Computed values

Crystal	Symmetry	Case	Functional	Remark	Result	lab value
tetragonal LaSi2NbO8	I-4m2	+1.5% biaxial strain in the (001) plane	DFT-PBEsol	-	calculated energy gap 2.22 eV	-
trigonal Te	P3_221	-	PBEsol+D3(BJ)	without LO-TO splitting	ω_max(Γ) 128 cm-1	highest zone-centre phonon 140 cm⁻¹ (trigonal, 300 K, Raman scattering)
monoclinic InGa3Al2N6	Cm	+2% uniaxial strain along [100]	PBE0@PBE	-	calculated smallest direct gap 3.526 eV	-
tetragonal CdCl2	P-4m2	-	PET-OMAD-S+D3(BJ) (machine-learned potential)	-	ΔE relative to R-3m 104.7 meV per atom	-
tetragonal VTaO4	I4_1md	-2% biaxial strain in the (001) plane	DFT-PBEsol	-	unit-cell parameter a 6.494 Å; cell parameter along the c axis 6.048 Å; density 7.705 g/cm^3; mean NN distance 1.945 Å; shortest center-to-vertex distance in the V coordination polyhedron 1.924 Å; largest V–ligand distance in the first coordination shell 2.008 Å	-
orthorhombic GeSi9	Imm2	+6.75% shear strain between [100] and [001]	DFT-PBE	doubtful: so small a gap may close between the k-points	calculated energy gap 0.04 eV	-
Pt2GeSi	Pmc21	+4.5% shear strain between [100] and [001]	DFT-PBE	-	calculated energy gap 0.00 eV	-
cuprostibite (Cu2Sb)	-	-1.5% uniaxial strain along [110], other dimensions held	DFT-PBEsol	-	calculated energy gap 0.00 eV	unstrained Cu2Sb (P4/nmm): band gap 0 eV (a metal, no gap)
orthorhombic NbW2Mo2	Fmm2	-1.5% biaxial strain in the (001) plane	DFT-PBEsol	-	largest W–ligand distance in the first coordination shell 3.213 Å; (001) out-of-plane strain 1.394 %	-
trigonal Cs2RbGe3I9	P-3m1	on the lattice of Cs2RbSn3I9	HSE06@PBE	-	calculated energy gap 1.52 eV	-
tetragonal CeFeRuP2	I-4m2	-	PET-OMat-S (machine-learned potential)	-	E_form -0.98 eV per atom	-
tetragonal Nb2AlCN2	I4mm	-	DFT-PBEsol	-	electronic DOS in a window of about ±0.2 eV centered on the Fermi energy 0.267 states/eV per atom	-
monoclinic Al2AsN	Cm	+1% biaxial strain in the (010) plane, other dimensions held	DFT-r2SCAN	-	mean NN distance 2.063 Å; shortest center-to-vertex distance in the N coordination polyhedron 1.894 Å; largest N–ligand distance in the first coordination shell 2.077 Å	-
trigonal Sr2GeMnO6	P-3m1	at 4.5 GPa	PBEsol0	not the ground state	calculated energy gap 4.63 eV	-
B2 TaMo	-	+1.8% shear strain between [001] and [110]	DFT-PBEsol	-	frequency of the lowest Γ-point optical mode (negative values denote imaginary frequencies) 227.2 cm-1	-
BiSbS3	-	sheet	MACE-MPA-0 (machine-learned potential)	-	frequency of the lowest Γ-point optical mode (negative values denote imaginary frequencies) 43.63 cm-1	-